First-principles data

When PbPd2As2 in #129 is calculated with PBE, the lattice constant a is 4.414 Å and the lattice constant c is 10.42 Å.

When a neutral chlorine vacancy defect in vacancy-ordered double perovskite Cs2SnCl6 in #225 (supercell of 36 atoms) is calculated with HSE06@PBE, the calculated widest gap near the Fermi level is 2.352 eV, the calculated gap between filled and empty levels is 0.864 eV and the largest spin moment on one atom is 0.203 μB. Experimentally, undoped Cs2SnCl6 (vacancy-ordered double perovskite, Fm-3m) has a band gap of 3.9 eV.

When InAl2BSb4 in #160 is calculated with SevenNet-0 (machine-learned potential), the volume is 28.2 Å³ per atom.

We ran PW91 on the (100) surface of NbIrSi in Pnma (9.6 Å film) (remark: doubtful: it includes the strain energy of another functional's geometry) and found that its surface energy is 3.12 J/m².

When SrSi2 in P4332 is calculated with r2SCAN, the energy of formation is -0.42 eV per atom. Measurements on SrSi2 (I41/amd) find a formation enthalpy of -120.9 kJ/mol (298 K, Knudsen effusion mass spectrometry and weight loss).

When a neutral oxygen vacancy defect in rutile-type RuO2 (supercell of 24 atoms, under ruthenium-rich conditions) is calculated with PBEsol, the defect formation energy is 2.24 eV.

We ran PBE on a (11-20)-oriented PdNiBi2 surface in #164 (6.3 Å thin film) and found that its calculated band gap is 0.00 eV.

We ran TPSS on a neutral germanium antisite on the sulfur site in a sheet of GeS (supercell of 32 atoms) and found that its electron affinity is 4.21 eV.

When the (11-20) surface of Zr2CS MAX phase in P63/mmc (6.8 Å film) is calculated with r2SCAN (remark: doubtful: it includes the strain energy of another functional's geometry), the surface energy is 2.37 J/m².

We ran PBE on In2AgAu5O4 in #6 and found that its mean distance from Au to its 2 nearest neighbours is 2.065 Å and its mean distance from Ag to its 2 nearest neighbours is 2.134 Å.

We ran r2SCAN on PbSiGe6 in #38 and found that its volume is 24.5 Å³ per atom.

When a zirconium dopant on an yttrium site in elpasolite Rb2NaYF6 (substituted fraction x = 1/4) is calculated with PBEsol0, the calculated widest gap near the Fermi level is 7.374 eV, the calculated gap between filled and empty levels is 2.058 eV, the net spin moment of the cell is 1 μB and the largest spin moment on one atom is 0.753 μB.

We ran SevenNet-0 (machine-learned potential) on SnAlInGeO6 in #146 and found that its energy of formation is -1.78 eV per atom.

When MoAs2 in #12 is calculated with PBEsol, the density of states within about 0.2 eV of the Fermi level is 0.346 states/eV per atom.

When a sulfur dopant on a carbon site in Hf2CO in #166 (S doping level: 14.3%) is calculated with PBEsol, the density of states within about 0.4 eV of the Fermi level is 0.327 states/eV per atom.

When Al2AsP in #115 is calculated with GFN1-xTB (tight binding), the volume is 21.4 Å³ per atom.

When a neutral arsenic vacancy defect in Ca3VCAs2 in #187 (supercell of 28 atoms) is calculated with r2SCAN, the density of states within about 0.4 eV of the Fermi level is 0.491 states/eV per atom, the spin polarisation near the Fermi level is 32.74 %, the net spin moment of the cell is 8.382 μB and the largest spin moment on one atom is 1.802 μB.

We ran PBEsol on a (11-20)-oriented TlYS2 surface in #166 (7.9 Å thin film) and found that its electron affinity is 2.90 eV.

When a (001)-oriented rocksalt HfN surface in #225 (18.2 Å thin film) is calculated with r2SCAN+SOC, the calculated band gap is 0.00 eV. In the lab, bulk HfN (Fm-3m) shows a band gap of 0 eV (a metal, no gap).

When a substitutional gold impurity in hcp Pt in #194 (substituted fraction x = 1/36) is calculated with MACE-MPA-0 (machine-learned potential), the substitution energy is 0.25 eV.

We ran PET-OMat-S (machine-learned potential) on Ti2CrN3 in #71 (remark: without LO-TO splitting) and found that its top optical phonon is 582 cm⁻¹.

We ran PET-OMat-S (machine-learned potential) on TaCrAlC in #164 and found that its shear modulus (Hill average) is 112.8 GPa, its Young's modulus (Hill average) is 277.5 GPa, its elastic constant C11 is 318.1 GPa, its elastic constant C12 is 93.73 GPa, its elastic constant C13 is 109.5 GPa and its elastic constant C33 is 278.7 GPa.

When a nitrogen dopant on an oxygen site (site 1 of 4) in TaNbV2O10 in #75 (N doping level: 10%) is calculated with PBEsol+U, the net spin moment of the cell is 1 μB and the largest spin moment on one atom is 0.451 μB.

When Ba3SrZr4O12 in #229 is calculated with PBE0+D3(BJ), the calculated band gap is 5.44 eV.

We ran PBE on a (010)-oriented VRuO4 surface in #14 (4.7 Å thin film) and found that its density of states within about 0.2 eV of the Fermi level is 0.687 states/eV per atom.

When Sn3SiGe in #6 is calculated with r2SCAN, the mean distance from Ge to its 4 nearest neighbours is 2.638 Å and the mean distance from Si to its 4 nearest neighbours is 2.606 Å.

When Si3Ge3N8 in #166 is calculated with PET-OMAD-S (machine-learned potential), the longitudinal speed of sound in a polycrystal is 10.04 km/s, the transverse speed of sound in a polycrystal is 6.193 km/s and the elastic Debye temperature is 975.3 K.

We ran PBE on a (11-20)-oriented CdHgSSe surface in #156 (8.6 Å thin film) and found that its surface energy is 0.18 J/m².

When In3GaSb4 in #8 is calculated with PET-OMat-S (machine-learned potential) (remark: without LO-TO splitting), the top optical phonon is 187 cm⁻¹.

We ran r2SCAN+D3(BJ)-ATM on an arsenic dopant on a sulfur site (site 2 of 2) in Zr3S2Se4 in #146 (substituted fraction x = 1/8) and found that its calculated widest gap near the Fermi level is 0.670 eV and its calculated gap between filled and empty levels is 0.000 eV.

We ran MACE-MPA-0 (machine-learned potential) on Ti4N4SO in Cm and found that its bulk modulus is 53 GPa.

We ran GLLB-SC on a (11-20)-oriented Zn2PI surface in #160 (4.0 Å thin film) and found that its calculated smallest direct gap is 4.542 eV.